According to AM05, VSi2 in No. 70 (-1.5% isotropic strain within the (100) plane) has a cell volume per atom of 12.1 A^3/atom. In the lab, unstrained VSi2 (P6422) shows a volume of 12.82 Å³/atom (diffraction). According to hybrid DFT (HSE06), Zr2CoSi2 in No. 12 (uniaxial strain ε = +1.6% along [010]) has a cell volume per atom of 15.8 A^3/atom. According to DFT (r2SCAN), HfNi5 in No. 65 (constrained to the HfPd5 lattice) has a mean distance to the closest neighbouring atom of 2.729 Å and a ⟨d_NN⟩ (Ni site, 12-fold coordination) of 2.798 Å. According to DFT-PBEsol, Sn2GeSi in Pmm2 (-2.25% uniaxial strain along [010], other dimensions held) has an average DOS within approximately ±0.2 eV of the Fermi level of 0.072 states/eV per atom, a strain energy per atom of 4.782 meV/atom and a σ (uniaxial, tension positive) of -2.443 GPa. According to PET-OMAD-S+D3(BJ) (machine-learned potential), ordered Zn0.4Cd0.6S0.2Se0.8 in No. 44 (-0.75% isotropic strain within the (001) plane) has a cell volume per atom of 24.1 A^3/atom. At the HSE06+D3(BJ) level, Hf3Se4Te2 in No. 156 shows a cell volume per atom of 25.2 A^3/atom. At the DFT-PBEsol level, AuCu2In in No. 123 shows a basal-plane ρλ of 8.267 10⁻¹⁶ Ω m², a bulk resistivity × MFP, c direction of 8.172 10⁻¹⁶ Ω m², an isotropic Poisson ratio (VRH) of 0.375, a longitudinal wave velocity of the polycrystalline aggregate of 3.942 km s⁻¹, an aggregate shear-wave velocity V_S of 1.763 km s⁻¹ and a Debye temperature from elastic wave velocities of 239.8 K. At the PET-OMAD-S (machine-learned potential) level, Ni6In5Sn in No. 155 ([0001]–[1-100] shear strain: +2.25%) shows a lowest Γ-point phonon frequency excluding acoustic modes (imaginary reported as negative) of 55.83 cm^-1. According to vdW-DF3-opt1, Mg2CuIn in No. 65 has a cell volume per atom of 18.7 A^3/atom. At the PET-OMAD-S (machine-learned potential) level, ordered Ag2ZnSiSe1.5S2.5 in No. 1 (uniaxial strain ε = +3% along [100]) shows a strain energy per atom of 4.994 meV/atom and a σ (uniaxial, tension positive) of 2.502 GPa. According to DFT-PBEsol, KGeO6I in No. 149 has a bulk modulus B of 59 GPa. At the r²SCAN+D3(BJ) level, ordered Bi2S1.5Se0.5Te in No. 160 shows a lowest Γ-point phonon frequency excluding acoustic modes (imaginary reported as negative) of 15.95 cm^-1. According to hybrid DFT (HSE06), LuCuGe in No. 186 has a lowest Γ-point phonon frequency excluding acoustic modes (imaginary reported as negative) of 97.59 cm^-1. According to DFT (r2SCAN), Ge4SnTe5 in Immm has a lowest Γ-point phonon frequency excluding acoustic modes (imaginary reported as negative) of -103.7 cm^-1. According to DFT (r2SCAN), Pd3Si2 in R-3m (+2.4% biaxial strain in the (0001) plane, other dimensions held) has a mean distance to the closest neighbouring atom of 2.485 Å, a shortest Pd–neighbor distance in the first coordination shell of 2.453 Å and a maximum distance from Pd to its first-shell neighbors of 2.958 Å. According to PET-OMAD-S (machine-learned potential), ordered V5In0.5Ga0.5 in No. 12 (+2% isotropic strain within the (100) plane) (remark: without LO-TO splitting) has a highest-frequency Γ mode without LO–TO splitting of 324 cm^-1. At the MS-PBEl level, ordered Ba0.5Ca0.5MoO4 in No. 82 shows a heat of formation of -2.49 eV/atom. At the hybrid DFT (HSE06) level, NaGaTe2 in No. 122 shows a heat of formation of -0.71 eV/atom. At the DFT (r2SCAN) level, BaAl2SnO6 in R-3 shows a low-frequency dielectric constant of 10.1. At the mBEEF level, NiSe2 in No. 164 (+2.4% equibiaxial strain in (0001), other strain components zero) shows an average DOS within approximately ±0.2 eV of the Fermi level of 0.453 states/eV per atom and an average band velocity magnitude at E_F of 4.474 10⁵ m/s. According to rev-vdW-DF2, NbW3 in No. 71 (at a pressure of 8 GPa) has a calculated VBM–CBM gap of 0.00 eV. At the hybrid DFT (HSE06) level, Z-phase TaCrN (+1% equibiaxial strain in (100), other strain components zero) shows an average DOS within approximately ±0.2 eV of the Fermi level of 0.274 states/eV per atom, a strain energy per atom of 5.108 meV/atom and an average of the two in-plane principal stresses (tension taken as positive) of 7.253 GPa. According to r²SCAN+D3(BJ), Ti2PtS3Se3 in No. 156 (remark: doubtful: two programs disagree under rVV10) has a lattice parameter c of 17.23 Å. According to DFT-PBEsol, BaPtGaSn2 in I4mm has a basal-plane ρλ of 26.42 10⁻¹⁶ Ω m², a bulk resistivity × MFP, c direction of 19.49 10⁻¹⁶ Ω m², an isotropic Poisson ratio (VRH) of 0.286, a longitudinal wave velocity of the polycrystalline aggregate of 3.671 km s⁻¹, an aggregate shear-wave velocity V_S of 2.009 km s⁻¹ and a Debye temperature from elastic wave velocities of 229.4 K. At the hybrid DFT (HSE06) level, BeHg3S4 in No. 121 shows a lattice parameter a of 5.651 Å, a lattice parameter c of 11.19 Å, a density of 6.870 g cm⁻³ and a mean distance to the closest neighbouring atom of 2.289 Å. At the DFT (r2SCAN) level, BaCaMgTe3 in No. 63 (+3% isotropic strain within the (100) plane) shows a lowest Γ-point phonon frequency excluding acoustic modes (imaginary reported as negative) of 26.92 cm^-1, a mean electronic dielectric constant ε_∞ of 5.510 and an orientationally averaged refractive index in the long-wavelength limit of 2.347. At the DFT-PBEsol level, CaAuPtGe2 in No. 119 shows a lowest Γ-point phonon frequency excluding acoustic modes (imaginary reported as negative) of -29.18 cm^-1. According to optB86b-vdW, H2SeCl in No. 1 (at a pressure of 4 GPa) has a cell volume per atom of 15.0 A^3/atom. At the vdW-DF-cx level, ScSe in No. 187 shows a cell volume per atom of 20.1 A^3/atom. Experimentally, ScSe (Fm-3m) has a volume of 20.09 Å³/atom (diffraction). At the hybrid DFT (HSE06) level, Zr2C in No. 164 (constrained to the Nb2C lattice) shows an average DOS within approximately ±0.2 eV of the Fermi level of 0.413 states/eV per atom and an average band velocity magnitude at E_F of 4.068 10⁵ m/s. At the hybrid DFT (HSE06) level, Cd2ZnSe3 in Cmc21 (on the lattice of Cd2ZnS3) shows a calculated VBM–CBM gap of 2.19 eV. As measured, unstrained Cd2ZnSe3 (alloy, P63mc) has a band gap of 1.99 eV (295 K, photoluminescence). According to DFT (r2SCAN), WPt3Cu2 in P4/mmm (remark: doubtful) has a ρ_ph(300 K) in the ab plane of 11.39 μΩ·cm, a phonon contribution to the c-axis resistivity at 300 K of 17.12 μΩ·cm, an EPC constant λ of 0.316 and an electronic MFP λ_e (T = 300 K) of 9.056 nm.